Computed values

## NbLuB4 (P6/mmm, no. 191)
r2SCAN results
electrons per atom (filled shells, B 2p): 2.4
band centre from the Fermi level (filled shells, B 2p): -5.01 eV

## Cu3NiSr2Ge4 (P-4m2, no. 115)
r2SCAN results
interband ε2 (3 eV): 7.9
interband ε2 (5 eV): 8.0

## CoFe3 (R-3m, no. 166)
r2SCAN results
field gradient Vzz (Fe): 2.09 ×10²¹ V/m²
field gradient's asymmetry (Fe): 0.79
field gradient Vzz (Co): 2.44 ×10²¹ V/m²
field gradient's asymmetry (Co): 0.00
quadrupole coupling size (Co): 24.8 MHz
highest NQR line (Co): 5.31 MHz

## CrCaC (P4/nmm, no. 129)
r²SCAN+rVV10 results
quadrupole coupling size (Cr): 3.11 MHz
highest NQR line (Cr): 1.55 MHz
field gradient Vzz (C): 0.65 ×10²¹ V/m²
field gradient's asymmetry (C): 0.00

## VAgTeO5 (P21/c, no. 14)
r2SCAN results
electron density of states mass: 7.8 m_e
effective density of conduction states at 300 K: 5.5e+20 per cm³
distance to the next conduction band: 0.00 eV
hole mass: 3.3 m_e
hole density of states mass: 3.8 m_e
effective density of valence states at 300 K: 1.8e+20 per cm³

## IrRuScSi2 (I-4m2, no. 119)
HSE06 results
calculated band gap: 0.00 eV

## Ga2La5Te (I4/mcm, no. 140)
r2SCAN results
mean Bader basin volume (La): 28.3 Å³
mean Bader basin volume (Ga): 32.8 Å³
mean Bader basin volume (Te): 42.0 Å³

## Rb2Se3 (Cmc21)
r²SCAN+rVV10 results
volume: 33.0 Å³ per atom
measured: volume 34.02 Å³/atom (diffraction)